Computed values

Q: What does PET-OMat-S (machine-learned potential) give for LuMnOTe2 (C2/m, No. 12) (remark: without LO-TO splitting)?
A: The highest Γ-point phonon frequency is 457 cm⁻¹.

Q: What does r²SCAN+D3(BJ) give for C10H5Cl2NO2 (P-1, No. 2)?
A: The V/N is 11.2 Å3/atom.
As measured, C10H5Cl2NO2 (P-1) has a volume of 11.82 Å³/atom (173 K, diffraction).

Q: What does HSE06 give for Ba4Si3O10 (I4/mmm, No. 139)?
A: The calculated bandgap is 3.97 eV.

Q: What does MN12-SX give for aluminum monoselenide (Pnnm, No. 58)?
A: The calculated bandgap is 2.59 eV.